With GGA-PBEsol, we obtain for hexagonal lanthanum sesquioxide (space group P-3m1) a calculated band gap of 3.8 eV. When it is measured, the band gap is 5.5 eV. With GGA-PBE, we obtain for ordered In0.5Ga0.5Te (space group I222) (+2% (010) biaxial strain) a longest distance from Ga to its first shell of neighbours of 3.731 Å and a strain normal to the (010) plane of -1.634 %. With r²SCAN, we obtain for CsScPBr (space group R3m) an energy of formation of -1.5 eV/atom. With HSE, we obtain for TaHf2ScO8 (space group I-4) (+3% (001) biaxial strain) a calculated smallest direct gap of 5.297 eV. Calculations on HfGeO4 (hafnium germanate) (space group C2/m) (lattice fixed to that of HfTiO4) with GGA-PBEsol yield a calculated band gap of 3.3 eV. With PBE+D3(BJ), we obtain for SnTaS4 (space group P-6m2) a density of 5.841 g/cm³, a mean distance to the nearest neighbour of 2.535 Å, a lattice constant a of 3.431 Å, a lattice constant c of 11.94 Å and a mean distance from the Sn site to its 6 nearest neighbours of 2.569 Å. Calculations on W2Zr2C3 (space group R3m) (+0.5% (0001) biaxial strain) with GGA-PBEsol yield a calculated band gap of 0.0 eV. Calculations on α-elemental tantalum (under an applied pressure of 8 GPa) with GGA-PBE yield a volume of 17 Å³/atom. In experiments on Ta (Im-3m) at ambient pressure, the volume is 18.06 Å³/atom (diffraction). With GGA-PBE, we obtain for TiSiO4 (titanium orthosilicate) (space group F-43m) (remark: doubtful) a hole mass (harmonic mean over directions) of 1.642 m_e. With GGA-PBEsol, we obtain for LaOI (lanthanum oxide iodide) (space group P4/nmm) a volume of 26 Å³/atom. Measurements on LaOI (P4/nmm) find a volume of 26.12 Å³/atom (diffraction). Calculations on NaHTeO4 (space group P21/c) with GGA-PBE yield a volume of 15 Å³/atom. Calculations on ZnPbTe2 (space group P-6m2) with rev-vdW-DF2 yield a lattice constant a of 4.349 Å, a density of 5.720 g/cm³ and a mean distance to the nearest neighbour of 2.784 Å. With revTPSS, we obtain for YLuO3 (space group P3m1) (+1.2% biaxial strain in the (0001) plane) a volume of 13 Å³/atom. Calculations on NiCuBaSb2 (space group I-4m2) with MACE-MPA-0 (machine-learned potential) (remark: without LO-TO splitting) yield a top optical phonon of 168 cm-1. With PET-OMAD-S (machine-learned potential), we obtain for beta-cristobalite silicon(IV) oxide (space group I-42d) (+1% (001) biaxial strain) a volume of 15 Å³/atom. Experiment gives unstrained SiO2 (P3221) a volume of 13.03 Å³/atom (diffraction). Calculations on ordered Hf0.5Ti0.5S2 (space group P3m1) with rev-vdW-DF2 yield a lowest optical phonon at the zone centre (negative if imaginary) of -95.51 cm⁻¹. Calculations on K5RbCl6 (space group C2/m) (+0.75% (100) biaxial strain) with PET-MAD-S 1.6 (machine-learned potential) yield a volume of 32 Å³/atom. With PET-OMat-S (machine-learned potential), we obtain for Nb2Co3Ag (space group R-3m) an energy of formation of 0.2 eV/atom. Calculations on Pd2NBr (space group P42) with PET-MAD-S 1.6 (machine-learned potential) yield a volume of 20 Å³/atom. Calculations on CoGe3Ni2Si3 (space group I-4m2) with PET-OMat-S (machine-learned potential) yield an elastic constant C44 of 37.49 GPa, a Poisson's ratio (Hill average) of 0.380, a longitudinal speed of sound in a polycrystal of 5.426 km/s, a transverse speed of sound in a polycrystal of 2.391 km/s and an elastic Debye temperature of 331.6 K. With PBE+U, we obtain for RbFeO2 (rubidium ferrite) (space group Pna21) a volume of 18 Å³/atom. Measurements on RbFeO2 (Pbca) find a volume of 16.86 Å³/atom (298 K, diffraction). Calculations on Mg2HfZrO6 (space group I4/m) with GGA-PBEsol yield a calculated band gap of 2.0 eV. With MACE-MPA-0 (machine-learned potential), we obtain for BiHg2Cl (space group R3m) an energy of formation of -0.2 eV/atom. With DFT-LDA, we obtain for MnTiS4 (space group P21/c) (remark: doubtful) an energy of formation of -1.0 eV/atom. With SevenNet-0 (machine-learned potential), we obtain for KLuTe2 (space group I4/mcm) a shear modulus (Hill average) of 6.30 GPa, a Young's modulus (Hill average) of 16.50 GPa, an elastic constant C11 of 21.37 GPa, an elastic constant C12 of 6.77 GPa, an elastic constant C13 of 7.26 GPa and an elastic constant C33 of 55.62 GPa. Calculations on InScLa2O6 (space group P21/c) (sheared by +3.38% between the [010] and [001] axes) with GGA-PBE yield a mean electron mass of 0.59 m_e. Calculations on 4H-ZnS (space group P63mc) with DFT-LDA (remark: without LO-TO splitting) yield a top optical phonon of 348 cm-1. Measurements on ZnS (F-43m) find a highest zone-centre phonon of 277.5 cm⁻¹ (16 K, Raman scattering). Calculations on a two-dimensional (2D) nanosheet of ZrSSe with HSE yield a calculated band gap of 1.3 eV. With GW (G₀W₀@PBE), we obtain for rock salt lead monoselenide (space group Fm-3m) (under an applied pressure of 1 GPa) a calculated smallest direct gap of 0.535 eV. Experimentally, PbSe (rocksalt, Fm-3m) at ambient pressure has a smallest direct gap of 0.29 eV (300 K, direct). Calculations on V3HfN4 (space group Cmmm) with r²SCAN (remark: doubtful) yield a density of states within about 0.2 eV of the Fermi level of 0.511 states/eV per atom, a spin polarisation near the Fermi level of 40.07 % and a largest spin moment on one atom of 1.552 μB. With GW (G₀W₀@LDA), we obtain for tetragonal BaTiO3 (space group P4mm) (+1% biaxial strain in the (001) plane) a calculated band gap of 3.3 eV. When unstrained BaTiO3 (tetragonal, P4mm) is measured, the band gap is 3.3 eV. Calculations on Al4Ag3Ti7 (space group P4mm) with EAM (force field) yield an elastic constant C44 of 33.37 GPa.